Calculated properties

WTiC (I4̄m2) was studied in DFT (PBEsol), where its E_f equals -0.42 eV/atom.
Within DFT (r2SCAN), Si4GeC3 (P-43m) is found to have an E_f of 0.16 eV/atom.
NbMoCSi (P3m1) was studied in DFT (r2SCAN), where its E_f equals -0.21 eV/atom.
MoSeTe (R3m) was studied in DFT-LDA, where its E_f equals -0.50 eV/atom.
Within DFT (r2SCAN), HfNbC₂ (P3̄m1) is found to have an E_f of -0.46 eV/atom.
TiTa2Ru3 (P4/mmm) was studied in PET-OMAD-S (machine-learned potential), where its E_f equals -0.46 eV/atom.
zinc-blende BP (F-43m) was studied in DFT (PBEsol), where its E_f equals -0.44 eV/atom. Experiment gives it a formation enthalpy of -0.629 eV/atom (cubic, 295 K, from violet phosphorus).
Within PET-OMat-S (machine-learned potential), Ti₃Sb (P6₃/mmc) is found to have an E_f of -0.35 eV/atom.
LaPt₂B₂C (lanthanum platinum borocarbide) (I4/mmm) was studied in DFT (r2SCAN), where its E_f equals -0.75 eV/atom.
Within DFT-LDA, ordered NbAs₀.₅P₁.₅ (Cm) (remark: doubtful: it includes the strain energy of another functional's geometry) is found to have an E_f of -0.75 eV/atom.
Within DFT (PBEsol), AgCu2Sb (P-6m2) is found to have an E_f of 0.19 eV/atom.
Ti₂InN MAX phase was studied in DFT (PBEsol), where its E_f equals -1.22 eV/atom.
Within DFT (r2SCAN), LuNi2Ga2 (I4/mmm) is found to have an E_f of -0.55 eV/atom.
Within DFT (PBEsol), TiVC2 (P4/mmm) is found to have an E_f of -0.71 eV/atom.
Within optB88-vdW, CsCl-type osmium monosilicide is found to have an E_f of -0.10 eV/atom. In experiments on OsSi (P213), the formation enthalpy is -65.2 kJ/mol, or -0.338 eV/atom (298 K).
ordered W₀.₇₅Mo₀.₂₅ (Pm3̄m) was studied in DFT (r2SCAN), where its E_f equals 0.55 eV/atom.
Within PET-OMat-S+D3(BJ) (machine-learned potential), YScIn₂N₄ (R3m) is found to have an E_f of -0.94 eV/atom.
WSiC₂ (P6₃mc) was studied in PET-OMat-S (machine-learned potential), where its E_f equals 0.28 eV/atom.
CdZn2Se2Te (P3m1) was studied in DFT (PBEsol), where its E_f equals -0.53 eV/atom.
Within DFT (r2SCAN), SiTi3N2 (Amm2) is found to have an E_f of -1.12 eV/atom.
Within TPSS, YGa₆ (Pm3̄m) is found to have an E_f of 0.45 eV/atom.
Ta₂RuCu (I4/mmm) was studied in PET-OMAD-S (machine-learned potential), where its E_f equals -0.08 eV/atom.
TaNbN (P3m1) was studied in DFT (r2SCAN), where its E_f equals -0.92 eV/atom.
hexagonal hafnium diboride was studied in PW91, where its E_f equals -1.00 eV/atom. In experiments on it, the formation enthalpy is -336.6 kJ/mol (hexagonal, 298 K).
Within DFT-LDA, CSi₃ (R3m) (remark: doubtful: it includes the strain energy of another functional's geometry) is found to have an E_f of 0.28 eV/atom.
Within PET-MAD-S 1.6 (machine-learned potential), ordered Mg₀.₅Zn₀.₅Se (R3̄m) is found to have an E_f of -0.98 eV/atom.
Ta₃W₃Al₂ (R32) was studied in PET-OMAD-S (machine-learned potential), where its E_f equals -0.10 eV/atom.
AuPd2AgSn2 (P-3m1) was studied in DFT (PBE) (remark: doubtful: it includes the strain energy of another functional's geometry), where its E_f equals -0.27 eV/atom.
beta-SrSi2 (I41/amd) was studied in DFT (r2SCAN) (remark: doubtful: it includes the strain energy of another functional's geometry), where its E_f equals -0.41 eV/atom. Measurements on SrSi2 (I41/amd) find a formation enthalpy of -120.9 kJ/mol (298 K, Knudsen effusion mass spectrometry and weight loss).
SnHfO4 (Cmmm) was studied in MACE-MPA-0 (machine-learned potential), where its E_f equals -2.75 eV/atom.
Within PET-OMAD-S (machine-learned potential), Cs₂RbI₃ (P3̄m1) is found to have an E_f of -1.64 eV/atom.
HgZnAs (F-43m) was studied in LAK, where its E_f equals 0.37 eV/atom.